First-principles data

Task: estimate the r2SCAN+rVV10 result for Ca<sub>2</sub>BC<sub>2</sub>N<sub>2</sub>(CN) (No. 160).
Answer: magnetization M 0.00 μ_B/atom

Q: What does r2SCAN+U give for CaFe<sub>2</sub>SiO<sub>6</sub> (No. 5)?
A: The E<sub>f</sub> is -2.51 eV per atom.

Task: estimate the r2SCAN result for KFe<sub>3</sub>SiO<sub>7</sub> (No. 8).
Answer: maximum atomic magnetic moment μ<sub>max</sub> 3.58 μ_B and μ<sub>0M</sub> 0.00 T

Task: estimate the r2SCAN result for NaSrTc<sub>2</sub>O<sub>6</sub> (No. 121).
Answer: magnetization M 0.00 μ_B/atom

Task: estimate the HSE06 result for NaGaH<sub>4</sub> (No. 152).
Answer: calculated energy band gap 5.73 eV

Task: estimate the r2SCAN result for Li<sub>6</sub>NpO<sub>6</sub> (No. 166).
Answer: oxidative decomposition voltage relative to lithium metal 2.93 V, reductive stability limit versus lithium metal 1.21 V, Li capacity of the first oxidation step 72 mAh/g and theoretical Li capacity of the first reduction plateau 143 mAh/g

Task: estimate the G0W0@HSE06 result for RbCrS<sub>2</sub> (No. 166) (start: HSE06).
Answer: E<sub>g</sub> (G0W0/HSE06) 3.27 eV, G0W0/HSE06 lowest spin-allowed direct bandgap 3.50 eV, CBM spin splitting ΔE<sub>CBM</sub> (G₀W₀/HSE06) 0.19 eV and exchange splitting of the valence band maximum from G0W0 on top of HSE06 0.17 eV

Q: What does r2SCAN+rVV10 give for In(OH)3·H2O (Pc)?
A: The volume per atom is 7.7 Å3/atom.

Task: estimate the HSE06 result for CaPbF<sub>4</sub> (No. 141).
Answer: calculated energy band gap 6.10 eV

Q: What does r2SCAN linear response give for VO (No. 12)?
A: The T_N^MFA (linear response) is 1365 K.

Task: estimate the HSE06 result for Lu<sub>2</sub>O<sub>2</sub>Se (No. 164).
Answer: calculated energy band gap 3.07 eV

Q: What does r2SCAN give for CaAlAcO<sub>4</sub> (No. 107)?
A: The volume per atom is 12.8 Å3/atom.

Q: What does PBE give for CsSn<sub>2</sub>IrS<sub>6</sub> (No. 162)?
A: The calculated density is 4.04 g/cm³ and the cohesive energy is 3.97 eV per atom.

Q: What does r2SCAN+U give for Sr<sub>3</sub>LaCrTc<sub>3</sub>O<sub>12</sub> (No. 1)?
A: The ΔE vs. competing phases is 11 meV/atom.

Task: estimate the r2SCAN+U+rVV10 result for wurtzite MnO (No. 186).
Answer: volume per atom 13.2 Å3/atom
Experimentally, MnO (P63mc) has a volume of 13.26 Å³/atom (diffraction).

Task: estimate the HSE06 result for Cs<sub>3</sub>P<sub>7</sub> (No. 76).
Answer: E<sub>f</sub> -0.48 eV per atom